DFT results

Hf5Se4 (space group I4/m, #87) by r2SCAN meta-GGA → mass per unit volume 10.57 g/cm³, mean NN distance 2.749 Å, cell length a 10.40 Å, cell length c 3.509 Å, Hf-site bond distance averaged over the first neighbor shell 2.876 Å
MgHf2C (space group R3m) by r2SCAN meta-GGA → mass per unit volume 8.958 g/cm³, mean NN distance 2.512 Å, cell length a 3.279 Å, cell length c 23.50 Å, ⟨d⟩ from the Hf site to its 3 NNs 2.258 Å
InLi8 (space group I4/mmm, #139) by r2SCAN meta-GGA → mass per unit volume 1.619 g/cm³, mean NN distance 2.953 Å, cell length a 9.078 Å, cell length c 4.239 Å, ⟨d⟩ from the In site to its 12 NNs 2.967 Å
GeS3 (space group P21/m, #11), external pressure of 1.5 GPa by r2SCAN+rVV10 → mass per unit volume 3.446 g/cm³, mean NN distance 2.181 Å, ⟨d⟩ from the Ge site to its 4 NNs 2.544 Å; vs measured: GeS3 (amorphous) at ambient pressure: density 2.5 g/cm³
TiAl3-type Pd3In (space group I4/mmm, #139) by DFT (PBEsol) → mass per unit volume 11.51 g/cm³, mean NN distance 2.773 Å, cell length a 4.084 Å, cell length c 7.505 Å, ⟨d⟩ from the In site to its 12 NNs 2.812 Å; vs measured: a = 4.1, c = 7.476 Å
Ag3Au2Ni4 (space group C2/m, #12) by r2SCAN meta-GGA → mass per unit volume 12.29 g/cm³, mean NN distance 2.649 Å, cell length a 8.352 Å, b 3.940 Å, cell length c 8.092 Å, ∠(a, c) of the conventional cell 104.9 deg
C3H9ClSn (space group P21/m, #11) by HSE06+D3 → mass per unit volume 1.953 g/cm³, mean NN distance 1.257 Å, cell length a 6.243 Å, b 7.854 Å, cell length c 6.912 Å, ∠(a, c) of the conventional cell 90.56 deg
CBr4 (space group Cmc21) by HSE06+D3 → mass per unit volume 3.177 g/cm³, mean NN distance 1.929 Å, cell length a 10.51 Å, b 10.44 Å, cell length c 6.318 Å, Br-site bond distance averaged over the first neighbor shell 1.930 Å; vs measured: CBr4 (C2/c): density 3.42 g/cm³
lanthanum monobismuthide (space group Pm-3m, #221) by r2SCAN meta-GGA → mass per unit volume 8.709 g/cm³, mean NN distance 3.506 Å, cell length a 4.048 Å, ⟨d⟩ from the Bi site to its 8 NNs 3.506 Å
Sn2Hg3S2Te3 (space group R3m, #160) by r2SCAN meta-GGA → mass per unit volume 8.067 g/cm³, mean NN distance 2.930 Å, cell length a 4.224 Å, cell length c 51.40 Å, ⟨d⟩ from the Hg site to its 6 NNs 2.971 Å
AgAu4Hf (space group C2/m, #12) by DFT (PBEsol) → mass per unit volume 16.94 g/cm³, mean NN distance 2.842 Å, cell length a 9.256 Å, b 3.755 Å, cell length c 6.421 Å, ∠(a, c) of the conventional cell 109.3 deg
magnesium gallium oxide (space group R3m, #160) by r2SCAN meta-GGA → mass per unit volume 5.255 g/cm³, mean NN distance 1.934 Å, cell length a 5.890 Å, cell length c 14.37 Å, Ga-site bond distance averaged over the first neighbor shell 1.983 Å; vs measured: MgGa2O4 (spinel, Fd-3m): density 5.298 g/cm³ (X-ray density)
RuMo2 (space group I4/mmm, #139) by r2SCAN meta-GGA → mass per unit volume 10.67 g/cm³, mean NN distance 2.672 Å, cell length a 3.138 Å, cell length c 9.258 Å, ⟨d⟩ from the Mo site to its 14 NNs 2.877 Å
BaAgSbO4 (space group P-42c) by r2SCAN meta-GGA → mass per unit volume 4.443 g/cm³, mean NN distance 2.058 Å, cell length a 5.791 Å, cell length c 9.607 Å, ⟨d⟩ from the Sb site to its 4 NNs 1.889 Å
cadmium hafnate (space group R3, #146), R3 ordering, 88% unlike pairs by HSE06 hybrid DFT → mass per unit volume 8.730 g/cm³, mean NN distance 2.093 Å, cell length a 5.541 Å, cell length c 29.09 Å
Re2Nb5 (space group R-3m, #166) by r2SCAN meta-GGA → mass per unit volume 11.75 g/cm³, mean NN distance 2.760 Å, cell length a 4.548 Å, cell length c 19.81 Å, ⟨d⟩ from the Re site to its 8 NNs 2.774 Å
ordered PuAs0.75P0.25 (space group Pm-3m, #221), (001) plane strained biaxially by +1% by DFT (PBEsol) → mass per unit volume 10.74 g/cm³, mean NN distance 2.856 Å, minimum distance from As to its nearest neighbors 2.856 Å, maximum first-shell bond length around arsenic 2.888 Å, out-of-plane strain ε⊥ for the (001) orientation -0.112 %
AuNiF6 (space group P-3) by r2SCAN meta-GGA → mass per unit volume 6.100 g/cm³, mean NN distance 1.943 Å, cell length a 4.951 Å, cell length c 14.22 Å
Ti3LuC3 (space group Cc, #9) by r2SCAN meta-GGA → mass per unit volume 6.618 g/cm³, mean NN distance 2.090 Å, cell length a 7.686 Å, b 9.579 Å, cell length c 6.127 Å, ∠(a, c) of the conventional cell 127.9 deg
Hf2S3Te (space group P3m1) by r2SCAN+rVV10 → mass per unit volume 6.536 g/cm³, mean NN distance 2.595 Å, cell length a 3.704 Å, cell length c 12.42 Å, ⟨d⟩ from the Hf site to its 6 NNs 2.625 Å
Sn6H18F2N2Pd (space group C2/m, #12) by r2SCAN+rVV10 → mass per unit volume 3.403 g/cm³, mean NN distance 1.593 Å, cell length a 10.92 Å, b 9.086 Å, cell length c 9.995 Å, ∠(a, c) of the conventional cell 117.3 deg
rhombohedral cadmium metatitanate by r2SCAN meta-GGA → mass per unit volume 5.805 g/cm³, mean NN distance 1.958 Å, cell length a 5.260 Å, cell length c 14.92 Å, smallest separation between any cadmium atom and another atom 2.230 Å; vs measured: density 5.8 g/cm³ (ilmenite), a = 5.234, c = 14.822 Å (ilmenite, powder)
SiGa (space group I-4m2, #119) by r2SCAN meta-GGA → mass per unit volume 4.830 g/cm³, mean NN distance 2.582 Å, cell length a 4.983 Å, cell length c 2.708 Å, ⟨d⟩ from the Ga site to its 6 NNs 2.624 Å
Rh2Eu (space group Fd-3m, #227), (001) plane strained biaxially by -1.2% by DFT (PBEsol) → mass per unit volume 11.35 g/cm³, mean NN distance 2.776 Å, minimum distance from Eu to its nearest neighbors 3.082 Å, maximum first-shell bond length around europium 3.240 Å, out-of-plane strain ε⊥ for the (001) orientation 1.422 %
RuNiCo (space group P3m1, #156) by DFT (PBEsol) → mass per unit volume 10.48 g/cm³, mean NN distance 2.483 Å, cell length a 2.558 Å, cell length c 6.115 Å, ⟨d⟩ from the Ru site to its 12 NNs 2.550 Å
InSbF6 (space group R-3, #148) by HSE06 hybrid DFT → mass per unit volume 4.142 g/cm³, mean NN distance 2.036 Å, cell length a 7.762 Å, cell length c 8.081 Å, ⟨d⟩ from the Sb site to its 6 NNs 1.899 Å
MgSr2BaSb2O (space group I4mm, #107) by r2SCAN meta-GGA → mass per unit volume 4.661 g/cm³, mean NN distance 2.716 Å, cell length a 4.984 Å, cell length c 17.11 Å, Mg-site bond distance averaged over the first neighbor shell 2.027 Å
CsK5P2 (space group P3m1) by DFT (PBEsol) → mass per unit volume 2.280 g/cm³, mean NN distance 3.317 Å, cell length a 5.656 Å, cell length c 10.26 Å, ⟨d⟩ from the Cs site to its 11 NNs 3.676 Å
Hf2CaSrO6 (space group Pmn21, #31) by r2SCAN meta-GGA → mass per unit volume 7.354 g/cm³, cell length c 5.660 Å
RuNi3Ge2Si2 (space group Amm2) by r2SCAN meta-GGA → mass per unit volume 7.897 g/cm³, mean NN distance 2.364 Å, cell length a 3.090 Å, b 6.706 Å, cell length c 9.714 Å, ⟨d⟩ from the Ru site to its 6 NNs 2.470 Å
Ta2MoSe2Te4 (space group P3m1) by r2SCAN+rVV10 → mass per unit volume 8.027 g/cm³, mean NN distance 2.714 Å, cell length a 3.557 Å, cell length c 21.26 Å, ⟨d⟩ from the Ta site to its 6 NNs 2.775 Å
WC (space group P63/mmc) by r2SCAN meta-GGA → mass per unit volume 15.46 g/cm³, mean NN distance 2.186 Å, cell length a 2.990 Å, cell length c 10.87 Å, ⟨d⟩ from the C site to its 6 NNs 2.197 Å; vs measured: WC (α, hexagonal, P-6m2): density 15.7 g/cm³ (293 K)